{"compound": "TiMoN (titanium molybdenum nitride)", "space_group": "I41md", "method": "DFT-r2SCAN", "DOS near EF (about ±0.2 eV) [states/eV per atom]": 0.692}
{"compound": "InTe-I", "method": "DFT-r2SCAN", "a-axis lattice constant [Å]": 8.602, "c-axis lattice parameter [Å]": 7.208, "experiment": "a = 8.444, c = 7.136 Å"}
{"compound": "Ti-W-Cu compound Ti2WCu", "space_group": "P4/mmm", "system": "(110) surface plane, 6.7-Å-thick slab", "method": "DFT-PBEsol", "vacuum work function [eV]": 4.51}
{"compound": "Ti3Ni", "system": "(001) film, about 8 Å thick, with Fe for the outermost Ni", "method": "DFT-r2SCAN", "DOS near EF (about ±0.2 eV) [states/eV per atom]": 1.151}
{"compound": "tetragonal FSY", "method": "DFT-PBEsol", "mean atomic volume [Å³/atom]": 15.8, "experiment": "FSY (P63/mmc): volume = 19.75 Å³/atom (diffraction)"}
{"compound": "C2SiTa", "space_group": "Cm", "system": "(010) surface plane, 4.9-Å-thick slab", "method": "DFT-r2SCAN", "DOS near EF (about ±0.2 eV) [states/eV per atom]": 0.185}
{"compound": "LaNiO3", "space_group": "R-3c", "system": "V substituting for Ni, 25% V", "method": "PBEsol+DMFT", "largest paramagnetic-state d-shell local moment at long times [μ_B]": 1.628, "largest instantaneous d-shell moment m_inst [μ_B]": 1.777}
{"compound": "Ti4SnBiN2 (titanium tin bismuth nitride)", "space_group": "P-6m2", "system": "neutral V_N center, supercell size: 32 atoms", "method": "PBEsol+DMFT", "largest paramagnetic-state d-shell local moment at long times [μ_B]": 0.243, "largest instantaneous d-shell moment m_inst [μ_B]": 1.611}